Simulation summary

Measurements on Ge1 In2 Li2 Se6 (Cc) find a band gap of 2.3 eV. Calculations on monoclinic Ge1 In2 Li2 Se6 in Cc (lattice parameters and atomic positions from r2SCAN+rVV10) with DD-RSH-CAM with spin-orbit coupling yield a calculated band gap of 2.60 eV. When PrH2 (Fm-3m) is measured, a = 5.515 Å (face-centred cubic). With rev-vdW-DF2, we obtain for fluorite-type PrH$_{2}$ a lattice constant a of 5.533 Å. When S3 Tm2 (Ia-3) is measured, the volume is 24.35 Å³/atom (diffraction). Calculations on cubic S3 Tm2 in Ia-3 with r2SCAN+D3 yield a volume of 24.0 Å³/atom. Calculations on HoMnO3 in P63cm with vdW-DF3-opt2 yield an elastic constant C33 of 334 GPa, an elastic constant C44 of 94.1 GPa and an elastic constant C66 of 56.7 GPa. In experiments on Ir2 Lu1 (Fd-3m), the volume is 17.18 Å³/atom (diffraction). With PET-OMATPES (a learned potential that was trained on r2SCAN), at its own relaxed structure and not DFT's, we obtain for cubic Ir2 Lu1 in Fd-3m a volume of 17.4 Å³/atom. Experimentally, Cd1 Cs1 Dy1 Se3 (Cmcm) has a band gap of 2.57 eV (single crystal, (010) face). Calculations on orthorhombic Cd1 Cs1 Dy1 Se3 in Cmcm with B3LYP (remark: 4f levels left out) yield a calculated least direct gap of 3.27 eV. Calculations on monoclinic Li1 O8 V3 in P2$_{1}$/m with BLYP yield a lattice constant a of 7.010 Å, a lattice constant b of 3.594 Å, a lattice constant c of 12.044 Å and a cell angle β of 104.69 degrees. With r2SCAN+D4, we obtain for tetragonal Au2 Hf1 in I4/mmm a formation energy of -0.59 eV/atom. When TiSi2 (Fddd) is measured, the volume is 14.14 Å³/atom (diffraction). With DFT-LDA, we obtain for C54-TiSi$_{2}$ a volume of 13.5 Å³/atom. Calculations on rhombohedral Pt1 Te1 in R-3m with OFR2 yield a formation energy of -0.37 eV/atom. Measurements on MgS (Fm-3m) find a = 5.203 Å (powder, X-ray diffraction). Calculations on rock-salt MgS in Fm-3m with SCAN yield a lattice constant a of 5.187 Å. When Mo2N (I41/amd) is measured, the formation enthalpy is -69.61 kJ/mol, or -0.2405 eV/atom (powder, 298 K, combustion calorimetry). With BLYP, we obtain for tetragonal Mo$_{2}$N a formation energy of -0.18 eV/atom. Experiment gives Mn1 O4 Pb2 (P-421c) a = 12.773, c = 5.142 Å (diffraction). With AM05, we obtain for tetragonal Mn1 O4 Pb2 in P-42$_{1}$c a lattice constant a of 12.852 Å and a lattice constant c of 5.132 Å. With revPBE, we obtain for monoclinic K1 S8 Sb5 in Pc (remark: it relaxed far from the starting structure) a lattice constant a of 9.444 Å, a lattice constant b of 21.517 Å, a lattice constant c of 14.266 Å and a cell angle β of 135.65 degrees. Experiment gives MoO3 (Pnma) an optical gap of 3.0 eV (optical absorption). Calculations on orthorhombic MoO$_{3}$ with DFT-LDA yield a calculated band gap of 1.52 eV. With r2SCAN meta-GGA, we obtain for Tl2Hg3Se4 in C2/c a lattice constant a of 12.275 Å, a lattice constant b of 6.965 Å, a lattice constant c of 13.667 Å and a cell angle β of 115.53 degrees. Experiment gives ZnGeP2 (I-42d) a volume of 20.05 Å³/atom (diffraction). With r2SCAN+D3, we obtain for chalcopyrite-type ZnGeP$_{2}$ a volume of 19.6 Å³/atom. With r2SCAN+rVV10, corrected for spin-orbit coupling, we obtain for rhombohedral As1 I3 in R-3 a calculated least direct gap of 2.15 eV. In the lab, MoSe2 (P63/mmc) shows a C33 of 54.9 GPa (femtosecond pump-probe), a C44 of 17.75 GPa (Raman spectroscopy) and a C66 of 71 GPa (single crystal, micro-Brillouin light scattering). With rev-vdW-DF2, we obtain for 2H-MoSe$_{2}$ an elastic constant C33 of 48.6 GPa, an elastic constant C44 of 16.4 GPa and an elastic constant C66 of 67.4 GPa. With PBE+D3, we obtain for cubic O8 Te3 Zr1 in Ia-3 an electronic permittivity of 4.98. In the lab, Li2SiO3 (Cmc21) shows a = 9.394, b = 5.404, c = 4.649 Å (298 K, diffraction, on the paper's own axes). Calculations on Li2SiO3 in Cmc21 with DFT (PBEsol) yield a lattice constant a of 9.376 Å, a lattice constant b of 5.379 Å and a lattice constant c of 4.668 Å. Calculations on orthorhombic Cl4 Cu1 Rb2 in Cmce with B3LYP yield a calculated least direct gap of 3.21 eV. With MS2, we obtain for orthorhombic Bi3 Cs1 Se5 in Pnma a formation energy of -0.59 eV/atom. With MS2, we obtain for monoclinic Bi2 Cl8 Hg3 S2 in C2/m a formation energy of -0.76 eV/atom.